{"formula": "I5 Se1 Tl6", "sg": "Cm", "case": "small pair separation", "xc": "r2SCAN+rVV10", "calculated widest gap in the density of states around E_F [eV]": 1.407, "calculated HOMO-LUMO energy gap ΔE_HL [eV]": 1.407}
{"formula": "InGaAl2P4", "sg": "Pm", "case": "Pb substituting for In, 1 in 4", "xc": "DFT (PBE)", "a-axis lattice constant [angstrom]": 6.921, "cell length b [angstrom]": 3.972, "unit cell dimension c [angstrom]": 6.910, "average distance from the impurity site to the 4 nearest atoms [angstrom]": 2.651, "change in average atomic volume [%]": 1.176}
{"formula": "AlTaO4 (aluminum tantalate)", "sg": "I4_1md", "xc": "MACE-MPA-0 (machine-learned potential)", "atomic volume [Å^3/atom]": 10.6, "measured": "AlTaO4 (C2/m): volume 11.73 Å³/atom (diffraction)"}
{"formula": "Hf1 O12 Si3 Zr2", "sg": "P2", "xc": "DFT (PBEsol)", "harmonic average of the effective mass of holes over crystal directions [mₑ]": 2.415, "mixing energy relative to HfSiO4 and ZrSiO4 in the P2 structure [meV/atom]": -0.865}